Calculated properties

Co3CuAl2 [P4mm], -3% biaxial strain in the (001) plane | DFT (PBEsol) | atomic volume 11.2 A^3/atom
ordered Hf₀.₅Ti₀.₅O₂ [P-42₁m] | HSE06+BSE | lowest direct exciton binding energy 0.649 eV | n(589 nm) with excitonic effects 2.374 [observed: Hf0.5Ti0.5O2 (orthorhombic, Pbcn): refractive index 2.08 (film, at 550 nm, as deposited, XPS Hf:Ti 0.48:0.52)]
ordered RbNa₀.₅Li₀.₅Te [P-4m2] | DFT (PBEsol) (remark: doubtful) | hole effective mass m_h* harmonically averaged over directions 0.861 m_e
MgHf₂O₅ [Cmcm] | MACE-MPA-0 (machine-learned potential) | polycrystalline shear modulus in the Voigt-Reuss-Hill approximation 63.00 GPa | polycrystalline Young's modulus (Hill) 163.3 GPa | highest Γ-point phonon frequency of the simulation cell 682.0 cm-1 | ν_VRH 0.296 | longitudinal sound speed in the polycrystalline material 5.549 km/s | shear sound speed (polycrystalline) 2.988 km/s
BaCdOSe [P63mc], +1.5% biaxial strain in the (0001) plane, other dimensions held | SevenNet-0 (machine-learned potential) | elastic strain energy 4.232 meV per atom | mean in-plane stress σ_∥ (positive = tensile) 1.653 GPa
BaZrO₃ (barium zirconate) [I4/mcm], under biaxial strain of +3% in the (001) plane | r2SCAN-L | atomic volume 15.5 A^3/atom [observed: unstrained BaZrO3 (Pm-3m): volume 14.73 Å³/atom (diffraction)]
RuGe2 [C2/m], +1% uniaxial strain along [100], other dimensions held | DFT (PBEsol) | theoretical band gap 0.00 eV
CaScCu₂Ga₂ [P-3m1] | DFT-LDA | E_form -0.50 eV/atom
face-centered tetragonal indium | r2SCAN meta-GGA | DOS within ~0.2 eV of E_F 0.396 states/eV per atom | mean Fermi speed 16.76 10⁵ m/s | intraband plasma frequency ω_p (isotropic average) 10.64 eV | Drude plasma frequency for light polarized in the basal plane 10.57 eV | Drude plasma energy ħω_p along the c axis 10.78 eV | ρ × λ (directional average) 7.396 10⁻¹⁶ Ω m² [observed: plasma energy 10.9 eV (unrestricted Drude plus two-Lorentz fit)]
In₃Ga₃Sb₂P₄ [Cm] | DFT (PBEsol) | theoretical band gap 0.00 eV
ordered CdGe₀.₅Si₀.₅Sb₂ [I-4] | WC | atomic volume 30.5 A^3/atom
ordered Ga₀.₂₅Al₀.₇₅P₀.₅Sb₀.₅ [P-4m2] | r2SCAN meta-GGA (remark: doubtful) | static dielectric constant 11.6
HfTiVInC [Pmmm] | DFT (PBEsol) | atomic volume 15.2 A^3/atom
LiFeF₆ [P312] | GAM | atomic volume 11.9 A^3/atom
Ga₄Al₃N₅AsP [Cm] | r2SCAN meta-GGA | DOS within ~0.4 eV of E_F 0.051 states/eV per atom | energy of mixing ΔE_mix (reference states: Ga₄Al₃N₅P₂ and Ga₄Al₃N₅As₂, both in space group Cm) 1.841 meV per atom
ordered In₀.₇₅Al₀.₂₅As [Pm] | WC | theoretical band gap 0.15 eV
ZnPbSn2P3Sb [P1] | DFT (PBEsol) | softest optical mode frequency at q = 0 (negative if unstable) 50.02 cm-1
Sc₃In₃YN₇ [R3m] | r2SCAN meta-GGA (remark: without LO-TO splitting) | top zone-centre optical mode 625 cm-1
BaC₂ (barium carbide) [C2/m], using the CaC₂ cell parameters | r2SCAN meta-GGA (remark: doubtful: a control may not isolate what it is meant to, or may not be quite as described) | theoretical band gap 1.44 eV
LaNiAl₄Ge₂ [R-3m], under biaxial strain of -1% in the (0001) plane | vdW-DF-C09 | DOS within ~0.2 eV of E_F 0.229 states/eV per atom
Ba₂Sc₂O₅ [C2/m] | r2SCAN meta-GGA | theoretical smallest valence-to-conduction band gap at the same k-point 4.363 eV
CsIrTe₂ [P-3m1] | DFT (PBEsol) | incompressibility 51 GPa
IrPdCuGa [F-43m], ε_biax = +2% in the (001) plane, all other strains zero | HSEsol+SOC | theoretical band gap 0.00 eV
YGaO₃ [R3c] | r2SCAN meta-GGA | electron effective mass 0.47 m_e